DFT results

Na2TaNbO6 [R3] was studied in PBE0@PBE, where its calculated energy band gap equals 5.2 eV.
Within HSE06 hybrid DFT, BiS4SbSn [I-4m2, no. 119] (at 1 GPa) is found to have a calculated energy band gap of 0.0 eV.
InO3P [R3m, no. 160] (+1.5% uniaxial strain along [11-20], other dimensions held) was studied in HSE06@PBE, where its calculated energy band gap equals 1.8 eV.
C2In2Mn3Re3 [P-4m2, no. 115] (-3% biaxial strain in the (001) plane) was studied in DFT (PBEsol) (remark: not the ground state), where its calculated energy band gap equals 0.0 eV.
Experimentally, TiO2 (phase not stated) has a band gap of 3.21 eV (approximate). titania [P6_222, no. 180] was studied in GW (G0W0@PBE), where its calculated energy band gap equals 5.5 eV.
In experiments on unstrained V2O3 (C2/c), the band gap is 0.6 eV (at an unstated temperature). rhombohedral vanadium trioxide (+1.5% shear strain between [0001] and [1-100]) was studied in DFT (PBEsol), where its calculated energy band gap equals 0.0 eV.
CuInO [C2/c, no. 15] (at 2.5 GPa) was studied in rev-vdW-DF2, where its calculated energy band gap equals 0.0 eV.
Within HSE06@PBE, Al6AsP5 [P3m1, no. 156] (on the lattice of Ga6P5As) is found to have a calculated energy band gap of 1.9 eV.
As measured, NaCl (Fm-3m) has a band gap of 8.5 eV. rock-salt NaCl [Fm-3m, no. 225] was studied in r2SCAN+rVV10, where its calculated energy band gap equals 6.1 eV.
Mo2W [Fmmm, no. 69] (-1% uniaxial strain along [001]) was studied in r2SCAN meta-GGA, where its calculated energy band gap equals 0.0 eV.
Within r2SCAN meta-GGA, AlAu2Li4Pb [R3m, no. 160] is found to have a calculated energy band gap of 0.0 eV.
InLi2Sb [P4/mmm, no. 123] (+1.6% biaxial strain in the (001) plane) was studied in DFT (PBEsol), where its calculated energy band gap equals 0.0 eV.
Within r2SCAN meta-GGA, BiCu4In [P-6m2, no. 187] (at 12 GPa) is found to have a calculated energy band gap of 0.0 eV.
In experiments on Bi2S3 (Pnma), the band gap is 1.26 eV (powder, 295 K, diffuse reflectance). Within PBEsol+D3(BJ), bismuth trisulfide [R-3m, no. 166] is found to have a calculated energy band gap of 0.3 eV.
Measurements on NaF (Fm-3m) at ambient pressure find a band gap of 11.5 eV (approximate). Within r2SCAN+rVV10, rock-salt NaF [Fm-3m] (at 6 GPa) is found to have a calculated energy band gap of 7.9 eV.
As measured, Cs2AgBiBr6 (Fm-3m) has a band gap of 2.22 eV (cubic double perovskite, powder, UV-Vis absorption). Within HSE06 hybrid DFT, CABB double perovskite is found to have a calculated energy band gap of 2.0 eV.